Calculated properties

| formula | space group | system | theory | remark | electron affinity (EA) [eV] | measured |
|---|---|---|---|---|---|---|
| In4BrCl3 | - | 2D sheet | BLYP | doubtful | 2.30 | - |
| r-boron nitride | - | 2D sheet, 2L | LDA | doubtful | 2.03 | BN (cubic, F-43m): electron affinity -0.3 eV |
| (11-20) Hg2PBr surface | R3m, #160 | film thickness 4.3 Å | PW91 | - | 3.85 | - |
| (11-20) NaAuTe surface | P6_3/mmc, #194 | film thickness 4.7 Å | HSEsol | - | 2.91 | - |
| Sb2O2BrI | P4mm, #99 | 2D sheet, 1-layer slab | PBE+D3(BJ) | doubtful | 5.09 | - |
| Ga2SeS | - | 2D sheet | PBEsol | doubtful | 3.72 | - |
| InAlN2 | P3m1 | (11-20) surface, 5.0 Å film | PBE | - | 4.44 | - |
| Mg3SSeTe | P3m1 | (11-20) surface, 8.5 Å film | r2SCAN | - | 3.08 | - |
| InAlP2 | Pmn21 | (100) surface, 6.0 Å film | PBE | - | 4.21 | - |
| Ge2TeSe | - | 2D sheet | r2SCAN | - | 3.34 | - |
| (11-20) MgZnTe2 surface | P3m1, #156 | film thickness 13.4 Å | PBE | - | 3.63 | - |
| CdHgZn3S5 | R3m | (11-20) surface, 5.9 Å film | r2SCAN | - | 3.95 | - |
| 2H-SiC | P63mc | (10-10) surface, 10.7 Å film, hydrogen-capped | HSE06@PBE | - | 1.79 | - |
| xenotime YPO4 | I41/amd | (110) surface, 12.2 Å film | PBE0 | - | 1.68 | - |
| (100) ferroelectric orthorhombic hafnium(IV) oxide surface | - | film thickness 5.2 Å | LDA | doubtful: a label or description may not fit the structure that was computed | 3.68 | HfO2 (phase not stated): electron affinity 2.5 eV |
| (100) HfSnO4 surface | Cmmm, #65 | film thickness 13.5 Å | r2SCAN | - | 5.76 | - |
| zinc-blende ZnS | F-43m | (110) surface, 5.8 Å film | PBEsol+D3 | - | 3.52 | electron affinity 3.8 eV ((110) face, photoemission ionisation energy minus band gap) |
| Mo3SSe3Te2 | - | 2D sheet | PBEsol | doubtful | 3.84 | - |
| (11-20) Ga2AlP3 surface | P3m1, #156 | film thickness 3.9 Å | PBE | - | 3.73 | - |
| yttrium(III) nitride (YN) | - | (001)-cut slab, roughly 15 Å in thickness, outermost Y sites occupied by La | PBEsol | - | 1.96 | - |
| (001) B1 silver monochloride surface | - | film thickness 14.0 Å | PBE0@PBE | - | 3.84 | AgCl (Fm-3m): electron affinity 3 eV |
| (010) Si2COS surface | Cc, #9 | film thickness 9.3 Å | PBE | - | 3.92 | - |
| (11-20) PbCdTe2 surface | R-3m, #166 | film thickness 4.4 Å | LDA | - | 4.11 | - |
| (001) rock-salt magnesium monosulfide surface | - | film thickness 12.9 Å | MS2 | - | 2.40 | - |
| BaMoS4 | I41/a | (001) surface, 16.2 Å film | r2SCAN | - | 4.62 | - |
| ScGaS3 | P3m1, #156 | 2D sheet, 1-layer slab | LDA | doubtful | 6.17 | - |
| (10-10) wurtzite gallium mononitride surface | P6_3mc, #186 | film thickness 5.6 Å | HSE06@PBE | - | 3.65 | electron affinity 4.06 eV ((10-10) face, scanning tunnelling spectroscopy in vacuum) |
| bismuth thioiodide (BiSI) | Pnma, #62 | (010) facet, film thickness 4.2 Å | r2SCAN | - | 4.40 | BiSI (Pnma): electron affinity 4.3 eV (film, nanostructure, UPS ionisation energy minus optical gap) |
| Ca2SrPBi | - | (110)-cut slab, about 9 Å thick, orientation given in the ordered crystal's axes, with antimony in place of the outermost bismuth | revPBE+D3(BJ) | - | 3.11 | - |
| (11-20) CdMnSe2 surface | R3m, #160 | film thickness 8.6 Å | PW91 | - | 4.42 | - |
| (100) MgHfTiO5 surface | C2/m, #12 | film thickness 10.0 Å | PBE | - | 4.79 | - |
| Tl3AsSe3 | R3m | (11-20) surface, 14.7 Å film | HSE06@PBE | - | 3.62 | - |